Computed values

Crystal, Symmetry, System, measured, Functional, V/N [Å³/atom]
NaH2AsO4·H2O, #11, -, volume = 10.66 Å³/atom (diffraction), r2SCAN+rVV10, 10.0
Bi12MnO28Ta3, #1, -, -, r2SCAN meta-GGA, 14.6
SbSe6Sn3, #11, -, -, r2SCAN+rVV10, 27.1
CoGa3Sm2, #25, -, -, r2SCAN+rVV10, 20.4
Sn4(CO3)I6·H2O, #11, -, -, r2SCAN+rVV10, 24.9
AgCr4InS8 thiospinel, -, -, -, r2SCAN meta-GGA, 19.2
AlGaTe2, #187, -, -, r2SCAN meta-GGA, 32.3
β-brass (CuZn), #221, spin-restricted, CuZn (Pm-3m): volume = 12.77 Å³/atom (diffraction), r2SCAN+rVV10, 12.3
La4Ni3O10, #139, -, La4Ni3O10 (Cmce): volume = 12.16 Å³/atom (diffraction), r2SCAN meta-GGA, 12.1
SrNb2O6, P21/c, -, volume = 13.18 Å³/atom (diffraction), r2SCAN meta-GGA, 13.3
Cs2GeSb4Zn3, #21, -, -, r2SCAN meta-GGA, 31.7
Au3La, #194, -, -, r2SCAN meta-GGA, 22.7
CeMgRu, #12, -, -, r2SCAN meta-GGA, 22.5
CKNS, #57, -, volume = 20.93 Å³/atom (diffraction), r2SCAN meta-GGA, 21.0
V36C23Cl, Pmm2, no spin, -, r2SCAN meta-GGA, 9.8
ZnGa2GeN4, I-42m, -, -, r2SCAN meta-GGA, 11.4
defect chalcopyrite Al2HgTe4, -, -, -, r2SCAN meta-GGA, 33.0
AcBi3S6, #11, -, -, r2SCAN meta-GGA, 26.6
GdTa3O9, C2/c, -, -, r2SCAN+rVV10, 20.2
CaTiPd6, P4/mmm, -, -, r2SCAN meta-GGA, 15.9
B24Ca12O72Ti11Zr, #2, -, -, r2SCAN meta-GGA, 10.5
B2 InY, -, -, volume = 27.65 Å³/atom (diffraction), r2SCAN meta-GGA, 26.5
FeHf15Ir16La8, #115, -, -, DFT (PBEsol), 21.6
Bi2CaPt, #129, -, -, r2SCAN+rVV10, 25.8